As measured, unstrained CuInSe2 (I-42d) has a highest zone-centre phonon of 212 cm⁻¹ (unpolarised far-infrared reflectivity). Calculations on chalcopyrite CuInSe2 in I-42d (+2.4% biaxial strain in the (110) plane) with LDA (remark: without LO-TO splitting) yield a highest Γ-point phonon frequency of 211 1/cm.
With HSE06, we obtain for BaAl<sub>2</sub>Se<sub>4</sub> in I4/m (using the BaFe<sub>2</sub>Se<sub>4</sub> cell parameters) a computed smallest direct gap of 3.348 eV.
With v2-sregTM, we obtain for La<sub>2</sub>CF<sub>2</sub> in P-3m1 an orientationally averaged effective hole mass (harmonic average) of 3.381 m0.
With HSE06, we obtain for Hf3SSeTe4 in P3m1 a computed electronic band gap of 0.00 eV.
Calculations on MgIn<sub>2</sub>SeS<sub>2</sub>Te in P1 with LDA yield an electron effective mass of 0.17 m0.
With r2SCAN+D3(BJ), we obtain for SrBiAsO<sub>6</sub> in P312 (+2.4% biaxial strain in (0001), no Poisson relaxation) a computed smallest direct gap of 1.947 eV.
With AK13, we obtain for Ca2MgO3 in P-3m1 an orientationally averaged effective hole mass (harmonic average) of 1.172 m0.
Experimentally, unstrained Ge2N2O (Cmc21) has a volume of 13.68 Å³/atom (diffraction). Calculations on Ge<sub>2</sub>N<sub>2</sub>O in Cmc2<sub>1</sub> (+1% [010] uniaxial strain) with LDA yield an average volume per atom of 13.7 Å3/atom.
As measured, GaP0.6As0.4 (alloy, F-43m) at ambient pressure has a band gap of 2.1 eV (300 K). With DD-r2SCANH+SOC, we obtain for ordered GaP<sub>0.6</sub>As<sub>0.4</sub> in Cm (under an applied pressure of 3 GPa) a computed electronic band gap of 1.99 eV.
With PBEsol, we obtain for V<sub>4</sub>N<sub>2</sub>PAs in P-6m2 an elastic stiffness constant C<sub>33</sub> of 382.3 GPa, an elastic stiffness constant C<sub>44</sub> of 127.3 GPa, a Poisson's ratio (Hill) of 0.297, a speed of sound (longitudinal, polycrystalline) of 7.716 km/s, an isotropic aggregate V<sub>S</sub> of 4.143 km/s and a Debye temperature from elastic wave velocities of 618.9 K.
As measured, Ru2Ge3 (P-4c2) at ambient pressure has a volume of 14.76 Å³/atom (diffraction). With HSE06, we obtain for Ru2Ge3 in P-4c2 (at 12 GPa) an average volume per atom of 14.2 Å3/atom.
With MACE-MPA-0 (machine-learned potential), we obtain for In<sub>3</sub>AlAs<sub>3</sub>Sb in R3m an average volume per atom of 29.6 Å3/atom.
As measured, AlAsO4 (P3121) has a volume of 13.63 Å³/atom (293 K, diffraction). With vdW-DF2, we obtain for α-AlAsO<sub>4</sub> an average volume per atom of 14.5 Å3/atom.
With PBEsol, we obtain for CoSi in Pnma (+1.2% biaxial strain parallel to (001)) a DOS near E<sub>F</sub> (about ±0.2 eV) of 0.668 states/eV per atom, an energy relative to the unstrained structure of 3.609 meV/atom and an average in-plane normal stress (+ tensile, − compressive) of 4.033 GPa.
With r²SCAN, we obtain for InGaAlBP<sub>4</sub> in I-4 (remark: without LO-TO splitting) a highest Γ-point phonon frequency of 610 1/cm.
In the lab, NbSe2Cl2 (P-1) shows a volume of 23.68 Å³/atom (diffraction). Calculations on NbSe2Cl2 in C2/m with PET-OMAD-S+D3(BJ) (machine-learned potential) (remark: doubtful: it relaxed to a cell whose proportions differ from the given one's by over 8%) yield an average volume per atom of 21.0 Å3/atom.
With r2SCAN+rVV10, we obtain for Ge2MnSe4 in R-3m (at 3 GPa) a net magnetic moment μ of 0.52 μB/atom.
With MACE-MPA-0 (machine-learned potential), we obtain for ordered Sr<sub>0.5</sub>Ba<sub>0.5</sub>O<sub>2</sub> in C2/m an average volume per atom of 16.1 Å3/atom.
Calculations on InAl4PAs4 in R3m (+0.75% uniaxial strain along [0001]) with r²SCAN (remark: without LO-TO splitting) yield a highest Γ-point phonon frequency of 433 1/cm.
With OFR2, we obtain for VMo in Pm-3m ((1,1) superlattice) an enthalpy of formation of -0.13 eV/atom.
With PBEsol, we obtain for Zn<sub>7</sub>S<sub>6</sub>Se in R3m an average volume per atom of 19.6 Å3/atom.
Calculations on Fe<sub>7</sub>Ga in I4/mmm (-1.5% biaxial strain parallel to (110)) with HSE06 yield a DOS near E<sub>F</sub> (about ±0.2 eV) of 0.375 states/eV per atom, a spin polarization near the Fermi level of -37.41 %, a maximum local spin moment of 3.104 μ_B, an energy relative to the unstrained structure of -2.562 meV/atom and an average in-plane normal stress (+ tensile, − compressive) of 0.683 GPa.
Calculations on ordered In<sub>0.25</sub>Ga<sub>0.75</sub>As in R3m with r²SCAN yield an average volume per atom of 24.2 Å3/atom.
With r2SCAN+rVV10, we obtain for Zr<sub>3</sub>S<sub>4</sub>Te<sub>2</sub> in P-3m1 (-0.5% biaxial strain parallel to (0001)) a unit cell dimension a of 3.749 Å, a c-axis lattice parameter of 18.70 Å, a ρ of 4.793 g/cm^3, a mean NN distance of 2.636 Å, a shortest Te nearest-neighbour distance of 2.903 Å and a longest Te bond length in the first coordination shell of 2.903 Å.
Calculations on Sn3GeSe4 in Cm (at 1 GPa) with LC-ωPBE yield a computed electronic band gap of 4.47 eV.
With PBEsol, we obtain for Ta<sub>4</sub>GaGeC<sub>2</sub> in P-6m2 a lowest zone-center optical phonon frequency (negative if imaginary) of 69.90 1/cm, a basal-plane ρ<sub>e</sub>-ph at 300 K of 13.81 μΩ·cm, a c-axis electron-phonon resistivity at 300 K of 56.73 μΩ·cm, an electron-phonon coupling parameter of 0.380 and an electron MFP at 300 K of 7.688 nm.
With HSE06, we obtain for Ti2WNbC4 in P4mm a DOS near E<sub>F</sub> (about ±0.2 eV) of 0.284 states/eV per atom.
With r2SCAN+rVV10, we obtain for Fe<sub>4</sub>Ga<sub>3</sub> in I4/mmm an enthalpy of formation of -0.06 eV/atom.
Calculations on Y2ScAlN4 in R3m with r²SCAN yield an electron effective mass of 0.28 m0.
Calculations on TiMo<sub>2</sub>Si<sub>2</sub>C<sub>5</sub> in R3m with PET-OMAD-S (machine-learned potential) yield an enthalpy of formation of 0.11 eV/atom.
With SG4, we obtain for Hf<sub>2</sub>TiSe<sub>4</sub>Te<sub>2</sub> in P3m1 (remark: doubtful: it includes the strain energy of another functional's geometry) an enthalpy of formation of -1.09 eV/atom.
Calculations on Sc<sub>2</sub>Pd<sub>3</sub>Pt in R-3m (using the Sc<sub>2</sub>Co<sub>3</sub>Pt cell parameters) with r²SCAN yield a mean NN distance of 2.582 Å and a mean distance between the palladium site and the 12 closest atoms of 2.721 Å.